crystal & space group & case & method & remark & result & lab value \\
\hline
1T-PtSe2 & - & biaxially strained by +2% in the (0001) plane & r2SCAN & - & mean density of states in a window of roughly ±0.2 eV centred on EF 0.208 states/eV per atom & - \\
Hg2AsF & P3m1 & - & SevenNet-0 (machine-learned potential) & - & volume per atom 23.8 Å3/atom & - \\
orthorhombic WRuO4 & Cmmm, #65 & at 8 gigapascals & PBE & - & volume per atom 10.7 Å3/atom & - \\
hexagonal MoP & - & -3% strain applied along the [11-20] axis & PBE & without LO-TO splitting & top zone-centre optical mode 405 cm-1 & unstrained MoP (P-6m2): highest zone-centre phonon = 409 cm⁻¹ (single crystal, Raman at room temperature) \\